compound & symmetry & system & method & mean atomic volume [Å³ per atom] & observed \\
\hline
orthorhombic In$_4$NAs$_3$ & Pmm2, orthorhombic & - & DFT (LDA) & 23.5 & - \\
tetragonal SmOBr & P4/nmm, tetragonal & - & DFT-PBEsol & 20.1 & volume = 20.50 Å³/atom (diffraction) \\
TiNbMo4 & F-43m & - & DFT-PBEsol & 16.6 & - \\
Co2AlSi & P4/mmm & - & DFT-r2SCAN & 10.8 & - \\
zinc-blende BeO & - & at 4 GPa & DFT-r2SCAN & 6.7 & BeO (P63mc) at ambient pressure: volume = 6.90 Å³/atom (diffraction) \\
monoclinic InSnIBr$_2$ & C2/m, monoclinic & - & DFT (LDA) & 33.9 & - \\
Ta3NbV2C6 & P4mm & - & OFR2 & 10.5 & - \\
orthorhombic ordered Rb$_{0.6}$Li$_{0.4}$I & Immm, orthorhombic & - & DFT-PBEsol & 36.9 & - \\
tetragonal Mo$_2$IrRh & P4/mmm, tetragonal & +1.6% biaxial strain in the (001) plane & DFT-PBEsol & 14.7 & - \\
trigonal ordered Cs$_{0.5}$K$_{0.5}$AgTe & P$\bar{3}$m1, trigonal & - & TM & 33.0 & - \\
cubic NaRbKSb & F$\bar{4}$3m, cubic & - & DFT-HSE06 & 38.7 & - \\
SrPd2Al3 & P6/mmm & - & SG4 & 18.5 & - \\
cubic Ta & Im$\bar{3}$m, cubic & -1.5% biaxial strain in the (111) plane & DFT-PBEsol & 17.4 & unstrained Ta (Im-3m): volume = 18.01 Å³/atom (diffraction) \\
rhombohedral Sr$_2$AuAl & R3m, rhombohedral & - & HISS+SOC & 36.2 & - \\
Ag5Cu3 & P4/mmm & +1.5% uniaxial strain along [110] & DFT-HSE06 & 15.7 & - \\
InAl2P2Sb & I-4m2 & - & DFT-PBEsol & 24.8 & - \\